DFT results

Crystal & Symmetry & System & experimental value & Functional & Remark & Result \\
\hline
Pb$_2$MgSnS$_4$ & Pmm2, orthorhombic & - & - & HSE06 hybrid DFT & - & calculated band gap 0.0 eV \\
NiCu4Sn & F-43m & on the lattice of AuCu4Sn & - & HSE06 hybrid DFT & - & calculated band gap 0.0 eV \\
Ga$_2$PN & P4/mmm, tetragonal & under biaxial strain of +2.4% in the (001) plane, other dimensions fixed & - & LAK & - & density of states within about 0.2 eV of the Fermi level 0.457 states/eV per atom; mean Fermi velocity 4.611 10⁵ m/s; energy relative to the unstrained cell 13.80 meV/atom; mean in-plane stress, positive in tension 5.780 GPa \\
La$_2$AsTe & P4/mmm, tetragonal & - & - & AM05 & - & formation energy -1.6 eV/atom \\
Y4SbS3 & I4/mmm & - & - & GGA-PBEsol & - & bulk modulus 88 GPa \\
Ga$_5$P$_4$Sb & Imm2, orthorhombic & -0.5% (100) biaxial strain & - & GGA-PBEsol & - & calculated smallest direct gap 0.656 eV \\
Rh$_4$PtAl$_5$ & P4/mmm, tetragonal & - & - & DFT-LDA & - & density of states within about 0.2 eV of the Fermi level 0.295 states/eV per atom \\
Ga$_2$AlBSb$_4$ & P3m1, trigonal & - & - & DFT-LDA & - & volume 25 Å³/atom \\
Hf$_2$Ru & P4/mmm, tetragonal & - & - & GAM & - & density of states within about 0.2 eV of the Fermi level 0.732 states/eV per atom \\
MgCuSn & F-43m & - & - & LDA (VWN) & - & calculated band gap 0.0 eV \\
In$_2$AlGaTe$_4$ & P1, triclinic & - & - & r2SCAN meta-GGA & - & formation energy -0.4 eV/atom \\
ZnPt$_2$In & Pmm2, orthorhombic & +1% (010) biaxial strain & - & HSE12 & without LO-TO splitting & highest zone-center phonon frequency 192 cm-1 \\
CaMg & Pm$\bar{3}$m, cubic & in the unit cell of CaZn & - & r2SCAN+rVV10 & - & density of states within about 0.2 eV of the Fermi level 0.756 states/eV per atom; mean Fermi velocity 5.764 10⁵ m/s; Drude plasma energy (mean over directions) 5.886 eV; resistivity times mean free path, ρλ (mean over directions) 9.750 10⁻¹⁶ Ω m² \\
SnPb$_3$STe$_3$ & Pmm2, orthorhombic & - & - & r2SCAN meta-GGA & - & lowest optical phonon at the zone centre (negative if imaginary) 26.97 cm⁻¹ \\
rock-salt InAs & Fm-3m & -3% uniaxial strain along [110] & unstrained InAs (F-43m): highest zone-centre phonon = 221.8 cm⁻¹ (polycrystal, 295 K, micro-Raman) & optB88-vdW & without LO-TO splitting & highest zone-center phonon frequency 117 cm-1 \\
Ga$_4$Se$_3$S$_5$ & P1, triclinic & -2.4% (001) biaxial strain & - & GGA-PBEsol & - & lowest optical phonon at the zone centre (negative if imaginary) 50.67 cm⁻¹ \\
Hf$_3$S$_3$Se$_2$Te & R3, rhombohedral & - & - & PET-OMAD-S+D3(BJ) (machine-learned potential) & - & formation energy -1.4 eV/atom \\
Ga2Al2N3P & Cmm2 & - & - & GGA-PBEsol & without LO-TO splitting & highest zone-center phonon frequency 595 cm-1 \\
cubic Laves phase LaCo$_2$ & - & - & - & PBEsol+SOC & - & density of states within about 0.2 eV of the Fermi level 1.347 states/eV per atom; largest spin moment on one atom 0.763 μB; largest orbital moment on one atom, in size 0.066 μB \\
SnGeSi & Imm2, orthorhombic & - & - & GGA-PBEsol & - & volume 25 Å³/atom \\
LiTaOsPb & F-43m & - & - & GGA-PBEsol & without LO-TO splitting & highest zone-center phonon frequency 385 cm-1 \\
Be$_2$Zn$_2$STe$_3$ & Pmm2, orthorhombic & - & - & GGA-PBEsol & - & volume 23 Å³/atom \\
Ba4CaTe5 & I4/mmm & - & - & HSE06 hybrid DFT & without LO-TO splitting & highest zone-center phonon frequency 165 cm-1 \\
ScNb$_4$Cu & P4/mmm, tetragonal & - & - & rVV10 & - & formation energy 0.1 eV/atom \\
In2PAs & P3m1 & - & - & r2SCAN meta-GGA & without LO-TO splitting & highest zone-center phonon frequency 327 cm-1 \\
Na$_2$LiGaI$_4$ & I4/mmm, tetragonal & - & - & HSE06 hybrid DFT & without LO-TO splitting & highest zone-center phonon frequency 195 cm-1 \\
ZnCdSb$_4$ & Pc, monoclinic & - & - & r2SCAN+rVV10 & doubtful: it includes the strain energy of another functional's geometry & energy of mixing from ZnSb2 and CdSb2 in the Pna21 structure 6.664 meV/atom \\
HgZn3S4 & P-4m2 & - & - & rSCAN & - & calculated band gap 1.6 eV \\
La2CuAl3 & Cm & - & - & r2SCAN meta-GGA & - & density 5.153 g/cm³; mean distance to the nearest neighbour 2.803 Å; lattice constant a 10.69 Å; lattice constant b 4.666 Å; lattice constant c 7.515 Å; β of the conventional cell 133.5 ° \\
InSiS$_3$ & C2/m, monoclinic & - & - & r2SCAN+D3(BJ) & - & mean electronic relative permittivity 6.074; long-wavelength refractive index (mean over directions) 2.465 \\
Mg$_2$Zn$_3$SSe$_4$ & R3m, rhombohedral & +0.8% (10$\bar{1}$0) biaxial strain & - & PET-OMat-S (machine-learned potential) & - & lowest optical phonon at the zone centre (negative if imaginary) 35.88 cm⁻¹ \\
ZrCuPdAl & F$\bar{4}$3m, cubic & - & - & PET-MAD-S 1.6 (machine-learned potential) & without LO-TO splitting & highest zone-center phonon frequency 263 cm-1 \\